DFT results

At the r2SCAN meta-GGA level, Nb2O5 (niobium oxide) [Pmma, orthorhombic] (-2% biaxial strain in the (001) plane) shows a calculated direct gap E_g,dir of 2.518 eV. Measurements on unstrained Nb2O5 (orthorhombic T-phase, Pbam) find a band gap of 3.42 eV (powder, UV-vis spectroscopy).

According to HSE06+D3(BJ), C22H24Se4 [P-1] has a calculated direct gap E_g,dir of 2.222 eV and a hole effective mass m_h* harmonically averaged over directions of 1.615 m₀.

According to GLLB-SC, Ga2S2Te [I4_1md, tetragonal] (-3% biaxial strain in the (110) plane, other dimensions held) has a calculated direct gap E_g,dir of 3.372 eV.

At the DFT-LDA level, HgPb2S2Br2 [C2/m, monoclinic] (on the lattice of Pb2HgS2I2) shows a calculated direct gap E_g,dir of 2.177 eV.